LuMoN3 in Ama2
functional: rSCAN
electron effective mass: 1.05 m_e

ZnPt₅Si in P4/mmm
functional: PBEsol
G_VRH: 82.52 GPa
VRH Young's modulus: 221.6 GPa
elastic stiffness c11: 320.8 GPa
elastic stiffness c12: 211.4 GPa
elastic stiffness c13: 185.5 GPa
elastic stiffness c33: 312.9 GPa

MgMoNbC in P3̄m1
functional: HSE06
calculated band gap Eg: 0.00 eV

Cu₄AgRh₃ in Cm
functional: SevenNet-0 (machine-learned potential)
bulk modulus B: 157 GPa

CdZn₄Mg₆Si in Cmmm
functional: r²SCAN+SOC
remark: doubtful: it includes the strain energy of another functional's geometry
ΔEf: -0.02 eV per atom

Cs2Ca2PAs in Pmma
functional: MACE-MPA-0 (machine-learned potential)
volume per atom: 35.3 Å^3/atom

Sc3CuSiS7 in P63, +2.25% shear strain between [1-100] and [11-20]
functional: HSE06
calculated Eg^dir: 2.602 eV

As2O3 in R3m
functional: vdW-DF2
remark: doubtful: it relaxed to a cell whose proportions differ from the given one's by over 8%
ΔEf: -1.30 eV per atom
measured: As2O3 (phase not stated): formation enthalpy = -157 kcal/mol, or -1.362 eV/atom (298 K)

Zn₂CoFeMn₈ in I4/mmm
functional: PBEsol
remark: not the ground state; doubtful; without LO-TO splitting
highest-frequency Γ mode without LO–TO splitting: 272 cm-1

hexagonal BN, +1.5% uniaxial strain along [1-100], other dimensions held
functional: r²SCAN+rVV10
ΔE vs. the undeformed cell: 5.454 meV per atom
tension-positive uniaxial stress: 13.43 GPa

AlMg₃Pd₄ in P4/mmm, P4/mmm order with 50% unlike pairs
functional: AM05
remark: doubtful: it includes the strain energy of another functional's geometry
total-energy difference E − E(ordered Im3̄m): -5.833 meV per atom

Hf5MnRh4 in P4/mmm
functional: HSE03
volume per atom: 16.9 Å^3/atom

WMnC₂ in P6₃/mmc
functional: PBEsol
ΔEf: 0.01 eV per atom

SnZnAsP in I2₁2₁2₁, +3.6% uniaxial strain along [100]
functional: r²SCAN
calculated band gap Eg: 0.60 eV

H₄NiO₂F₂ in C2/m
functional: r²SCAN+SOC
maximum spin magnetic moment on a single atom: 1.751 μB
maximum absolute m_orb over all atomic sites: 0.086 μB

PbRhTiLi in F4̄3m
functional: r²SCAN
ΔEf: -0.49 eV per atom

PdIrScB₂ in I4̄m2
functional: HSE06
elastic stiffness c33: 392.2 GPa
elastic stiffness c44: 131.7 GPa
Poisson's ratio νH in the Hill approximation: 0.256
vL (polycrystal): 6.462 km s⁻¹
vt (polycrystal): 3.700 km s⁻¹
Debye temperature from elastic constants: 532.7 K

SbPbF₇ in P1̄, at 2 GPa
functional: rVV10
remark: doubtful
reciprocal of the direction-averaged inverse hole effective mass: 3.051 m_e

Pt₂MoSe₆ in C2/m
functional: r²SCAN+rVV10
DOS within ~0.2 eV of EF: 0.286 states/eV per atom
spin polarization near the Fermi level: 73.94 %
maximum spin magnetic moment on a single atom: 1.896 μB

Ga₃In₃P₂As₄ in P3m1
functional: r²SCAN
cell parameter a: 4.103 Å
lattice constant c: 20.33 Å
D_calc: 5.128 g/cm3
nearest-neighbor distance averaged over all atoms: 2.480 Å

Rh₂CoFe₅ in I4/mmm
functional: HSE06
volume per atom: 12.9 Å^3/atom

Mg₆S₂Se₃Te in Pm
functional: LDA
reciprocal of the direction-averaged inverse hole effective mass: 0.596 m_e

gamma-Ge₂SiN₄, -2.25% biaxial strain in the (001) plane
functional: PBEsol
calculated band gap Eg: 1.48 eV

YbPt in Pm-3m, +1.2% biaxial strain in the (111) plane
functional: PET-OMat-S (machine-learned potential)
volume per atom: 20.5 Å^3/atom
measured: unstrained YbPt (Pnma): volume = 20.63 Å³/atom (diffraction)